Calculated properties

In the lab, SiSr2 (Pnma) shows a volume of 33.35 Å³/atom (diffraction). We ran r²SCAN+rVV10 on orthorhombic SiSr2 (Pnma, no. 62) and found that its mean atomic volume is 32.9 Å³/atom.